When NbS₂Se₂Ta (P3m1) (-3% biaxial strain parallel to (0001)) is calculated with PBE+D3(BJ), the density of states within about 0.2 eV of the Fermi level is 0.836 states/eV per atom, the energy relative to the unstrained cell is 28.45 meV/atom and the mean in-plane stress, positive in tension is -7.593 GPa.

We ran DFT-PBE on LaMnSi₂ (Cmcm) (+2.4% biaxial strain parallel to (100)) and found that its volume is 19.1 Å³/atom. Experiment gives unstrained LaMnSi2 (Cmcm) a volume of 18.86 Å³/atom (293 K, diffraction).

When La₃Sc (Imm2) (+2.4% uniaxial deformation along [010], cell otherwise fixed) is calculated with DFT (r2SCAN), the mean distance to the nearest neighbour is 3.520 Å, the shortest distance from Sc to its first shell of neighbours is 3.499 Å and the longest distance from Sc to its first shell of neighbours is 3.891 Å.

We ran PBE+D3(BJ) on MoSTe (P-3m1) (+1.5% biaxial strain in the (0001) plane) and found that its strain normal to the (0001) plane is -0.606 %.

When cubic perovskite AlLaO₃ is calculated with PBE0@PBE, the calculated band gap is 5.79 eV. When AlLaO3 (perovskite, R-3c) is measured, the band gap is 5.6 eV.

When F₆MnNa₂ (Fm3̄m) is calculated with DFT (r2SCAN), the largest spin moment on one atom is 2.776 μB.

We ran DFT (r2SCAN) on BaCsI₃ (Pnma) (uniaxial strain ∥ [001]: -1.5%) and found that its longest distance from Ba to its first shell of neighbours is 3.719 Å and its mean transverse strain is 0.451 %.

When rutile O₂V (P4₂/mnm) is calculated with r2SCAN+rVV10, the net moment is 0.33 μB/atom.